Compound & Space group & Case & Theory & Remark & Result & observed \\
\hline
lead zirconate titanate 50/50 & P4mm, tetragonal & - & DFT (PBE) & - & energy relative to the Pmm2 structure -7.81 meV/atom & - \\
B1 zirconium(III) nitride & - & (001) in-plane biaxial strain of +3%, no out-of-plane cell relaxation & DFT (r2SCAN) & - & calculated band gap 0.00 eV & unstrained ZrN (Fm-3m): band gap 0 eV (a metal, no gap) \\
Li4Zn2PbSn & R-3m, rhombohedral & - & SevenNet-l3i5 (machine-learned potential) & - & elastic constant C11 58.94 GPa; elastic constant C12 23.95 GPa; elastic constant C13 15.40 GPa; elastic constant C33 65.44 GPa; elastic constant C44 7.98 GPa & - \\
In3PAsSb & Cm, monoclinic & - & DFT (PBE) & without LO-TO splitting & top optical phonon 288 cm⁻¹ & - \\
In2GaSb2P & Cm, monoclinic & - & PET-MAD-S 1.6 (machine-learned potential) & - & bulk modulus 51 GPa & - \\
Mg2CdZnTe4 & Cm & - & r²SCAN+D3(BJ)-ATM & doubtful: it includes the strain energy of another functional's geometry & energy of formation -0.77 eV per atom & - \\
GeInSb3S7 & P3m1 & - & rVV10 & - & hole mass (harmonic mean over directions) 0.786 m_e & - \\
PbSrTa2O6 & P4/mmm, tetragonal & - & DFT (PBEsol) & doubtful & density of states within about 0.2 eV of the Fermi level 0.365 states/eV per atom & - \\
palladium disulfide & Pbca, orthorhombic & (010) in-plane biaxial strain of +1.6%, no out-of-plane cell relaxation & PBE+D3(BJ) & - & mean distance to the nearest neighbour 2.169 Å; shortest distance from Pd to its first shell of neighbours 2.337 Å; longest distance from Pd to its first shell of neighbours 2.363 Å & - \\
gold dioxide & Cmcm, orthorhombic & +0.8% uniaxial strain parallel to [100] & PBE+D3(BJ) & - & density of states within about 0.2 eV of the Fermi level 0.771 states/eV per atom; energy relative to the unstrained cell 0.889 meV/atom; uniaxial stress, positive in tension 2.501 GPa & - \\
TaNbN2 & P-6, hexagonal & -3% uniaxial strain parallel to [0001] & DFT (PBE) & - & volume 11.3 Å³ per atom & - \\
Sr2PbRuO6 & P4/mmm & - & SevenNet-0 (machine-learned potential) & - & elastic constant C44 39.44 GPa; Poisson's ratio (Hill average) 0.319; longitudinal speed of sound in a polycrystal 5.236 km/s; transverse speed of sound in a polycrystal 2.700 km/s; elastic Debye temperature 368.5 K & - \\
Zn5S3Se2 & Cm & +3% uniaxial strain along [001] & DFT (PBE) & - & mean electron mass 0.13 electron masses & - \\
In3GaP4 & Cm, monoclinic & - & MACE-MPA-0 (machine-learned potential) & without LO-TO splitting & top optical phonon 331 cm⁻¹ & - \\
Mo5Ag2 & Fmmm, orthorhombic & - & DFT (r2SCAN) & - & lattice constant a 3.182 Å; lattice constant b 4.329 Å; lattice constant c 32.64 Å; density 10.27 g/cm³; mean distance to the nearest neighbour 2.687 Å; shortest distance from Ag to its first shell of neighbours 2.687 Å & - \\
HfZrSe4 & P2_1/m, monoclinic & -2% uniaxial strain parallel to [100] & DFT (r2SCAN) & - & longest distance from Se to its first shell of neighbours 2.995 Å; mean transverse strain 0.614 % & - \\